1. cubic calcium metasilicate perovskite [Pm-3m, no. 221], point defect Pb_Ca, 25% Pb: HSE06 hybrid DFT computed largest spacing between adjacent energy levels near the Fermi level 5.090 eV, computed highest occupied to lowest unoccupied eigenvalue gap 5.090 eV
2. KBa2TlI6 (potassium barium thallium iodide) [R3, no. 146]: DSH computed largest spacing between adjacent energy levels near the Fermi level 5.954 eV, computed highest occupied to lowest unoccupied eigenvalue gap 5.954 eV
3. delafossite CuInO2 [R-3m], Gd substituting for In, 1 in 7: HSE06 hybrid DFT computed largest spacing between adjacent energy levels near the Fermi level 1.950 eV, computed highest occupied to lowest unoccupied eigenvalue gap 1.950 eV, net spin magnetic moment per cell 7 μB, maximum site-projected spin moment 6.925 μB
4. Hg2Ge2P3As [C2, no. 5], point defect N_P (site 2 of 2), 1 in 12: HISS computed largest spacing between adjacent energy levels near the Fermi level 0.994 eV, computed highest occupied to lowest unoccupied eigenvalue gap 0.994 eV
5. WMo3S7Te [Pm, no. 6], point defect Vac_S^{0} (site 7 of 7), 24-atom cell: DD-RSH-CAM computed largest spacing between adjacent energy levels near the Fermi level 0.551 eV, computed highest occupied to lowest unoccupied eigenvalue gap 0.551 eV
6. Rb2CdNiF6 (rubidium cadmium nickel fluoride) [Fm-3m, no. 225]: evGW0@r2SCAN (remark: not the ground state) computed largest spacing between adjacent energy levels near the Fermi level 6.338 eV, computed highest occupied to lowest unoccupied eigenvalue gap 6.338 eV
7. YTa3N6 [P21/m], P substituting for N (site 6 of 6), 1 in 24: DFT-LDA computed largest spacing between adjacent energy levels near the Fermi level 0.267 eV, computed highest occupied to lowest unoccupied eigenvalue gap 0.267 eV
8. ZrSe2Br2 [P-1, no. 2], point defect Vac_Se^{0} (site 1 of 2), 30-atom cell: r2SCAN+D3(BJ) computed largest spacing between adjacent energy levels near the Fermi level 1.500 eV, computed highest occupied to lowest unoccupied eigenvalue gap 1.500 eV
9. Al8N7P [Cm, no. 8]: HSE06 hybrid DFT computed largest spacing between adjacent energy levels near the Fermi level 1.400 eV, computed highest occupied to lowest unoccupied eigenvalue gap 1.400 eV
10. Al3As2Sb [P1, no. 1]: HSE06 hybrid DFT computed largest spacing between adjacent energy levels near the Fermi level 1.645 eV, computed highest occupied to lowest unoccupied eigenvalue gap 1.645 eV
11. TlAu3O6 [C2/m]: DD-r2SCANH computed largest spacing between adjacent energy levels near the Fermi level 2.440 eV, computed highest occupied to lowest unoccupied eigenvalue gap 2.440 eV
12. Hf2SnS5Se, 2D form: DFT-LDA computed largest spacing between adjacent energy levels near the Fermi level 0.682 eV, computed highest occupied to lowest unoccupied eigenvalue gap 0.682 eV
13. Y4HfZrO10 [P-1], Cl substituting for O (site 4 of 5), 1 in 20: r2SCAN meta-GGA computed largest spacing between adjacent energy levels near the Fermi level 4.536 eV, computed highest occupied to lowest unoccupied eigenvalue gap 0.000 eV
14. orthorhombic perovskite scandium aluminate: r2SCAN+rVV10 computed largest spacing between adjacent energy levels near the Fermi level 5.189 eV, computed highest occupied to lowest unoccupied eigenvalue gap 5.189 eV
15. In2Ga3P5 (indium gallium phosphide) [I-4m2, no. 119]: vdW-DF3-opt1 computed largest spacing between adjacent energy levels near the Fermi level 0.941 eV, computed highest occupied to lowest unoccupied eigenvalue gap 0.941 eV [observed: Ga0.6In0.4P (alloy, F-43m): optical gap 1.85 eV (continuous film 3-3.5 nm thick on GaP(111), made by In ion implantation and annealing, optical absorption edge extrapolation)]
16. AgAlS2 (silver aluminium sulfide) [P3m1, no. 156], point defect Co_Ag, 1 in 9: HSE06 hybrid DFT computed largest spacing between adjacent energy levels near the Fermi level 1.892 eV, computed highest occupied to lowest unoccupied eigenvalue gap 1.892 eV, net spin magnetic moment per cell 2 μB, maximum site-projected spin moment 1.901 μB [observed: undoped AgAlS2 (I-42d): band gap 3.13 eV (single crystal, room-temperature gap)]
17. B3N2As [I-4m2, no. 119], point defect Vac_B^{0} (next to 4 N), 30-atom cell: HSE06 hybrid DFT computed largest spacing between adjacent energy levels near the Fermi level 1.192 eV, computed highest occupied to lowest unoccupied eigenvalue gap 0.000 eV
18. monoclinic CaGe2O5: SCAN+rVV10 computed largest spacing between adjacent energy levels near the Fermi level 3.265 eV, computed highest occupied to lowest unoccupied eigenvalue gap 3.265 eV
19. tetragonal ZrRb2Br6 [I4/m], potassium incorporated on the rubidium sublattice, 1 in every 8 substituted: HSE06 hybrid DFT computed largest spacing between adjacent energy levels near the Fermi level 3.963 eV, computed highest occupied to lowest unoccupied eigenvalue gap 3.963 eV
20. o-hafnia [Pca21, no. 29], point defect Y_Hf, 12.5% Y: AM05 computed largest spacing between adjacent energy levels near the Fermi level 4.281 eV, computed highest occupied to lowest unoccupied eigenvalue gap 0.000 eV [observed: undoped HfO2 (monoclinic, P21/c): band gap 6.0 eV (approximate)]
21. La2CrO6 (lanthanum chromium oxide) [C2/c, no. 15], point defect F_O (site 3 of 3), 1 in 24: optB88-vdW (remark: doubtful) computed largest spacing between adjacent energy levels near the Fermi level 2.263 eV [observed: undoped La2CrO6 (C2/c): band gap 2.39 eV (powder, diffuse reflectance absorption edge)]
22. Ba3SiO5 (tribarium silicate) [I4/mcm, no. 140]: B3PW91 computed largest spacing between adjacent energy levels near the Fermi level 5.344 eV, computed highest occupied to lowest unoccupied eigenvalue gap 5.344 eV
23. Cd5Zn2S6Se [R3m, no. 160]: HSE06 hybrid DFT computed largest spacing between adjacent energy levels near the Fermi level 2.118 eV, computed highest occupied to lowest unoccupied eigenvalue gap 2.118 eV
24. Rb2KYF6 [P21/c], neutral Xe interstitial, 40-atom cell: HSE06 hybrid DFT computed largest spacing between adjacent energy levels near the Fermi level 7.843 eV, computed highest occupied to lowest unoccupied eigenvalue gap 7.843 eV
25. Sn2TiO4 (tin titanium oxide) [P42/mbc, no. 135], point defect Ge_O (next to 1 Sn and 2 Ti), 1 in 16: DSH computed largest spacing between adjacent energy levels near the Fermi level 1.445 eV, computed highest occupied to lowest unoccupied eigenvalue gap 1.445 eV [observed: undoped Sn2TiO4 (P42/mbc): band gap 1.5 eV (powder, surface photovoltage spectroscopy)]
26. Sn7ZnO8 (tin zinc oxide) [Amm2, no. 38], point defect Al_Sn (site 2 of 5), 1 in 14: rVV10 computed largest spacing between adjacent energy levels near the Fermi level 0.976 eV, computed highest occupied to lowest unoccupied eigenvalue gap 0.000 eV
27. Ni2Mo3O8 (nickel molybdenum oxide) [P63mc, no. 186]: DFT-LDA (remark: doubtful) computed largest spacing between adjacent energy levels near the Fermi level 0.235 eV [observed: band gap 1.7 eV (polar hexagonal A2Mo3O8 (kamiokite type), single crystal, optical transmittance)]
28. scheelite-type zirconium germanate, point defect Pt_Zr, 1 in 4: AM05 computed largest spacing between adjacent energy levels near the Fermi level 1.749 eV, computed highest occupied to lowest unoccupied eigenvalue gap 1.749 eV
29. ScBi2InO6 (scandium bismuth indium oxide) [R3, no. 146]: GW (G₀W₀@r2SCAN) computed largest spacing between adjacent energy levels near the Fermi level 4.088 eV, computed highest occupied to lowest unoccupied eigenvalue gap 4.088 eV
30. SmMoO4Cl [C2/m, no. 12]: HSE06 hybrid DFT (remark: doubtful) computed largest spacing between adjacent energy levels near the Fermi level 3.229 eV
31. Ba3SrTa2O9 (barium strontium tantalum oxide) [P-3m1, no. 164], point defect Ge_Ta, 1 in 4: HSE06 hybrid DFT computed largest spacing between adjacent energy levels near the Fermi level 4.414 eV, computed highest occupied to lowest unoccupied eigenvalue gap 0.000 eV, net spin magnetic moment per cell 1 μB, maximum site-projected spin moment 0.262 μB
32. MgCd7Se6Te2 [C2, no. 5]: N12-SX computed largest spacing between adjacent energy levels near the Fermi level 1.587 eV, computed highest occupied to lowest unoccupied eigenvalue gap 1.587 eV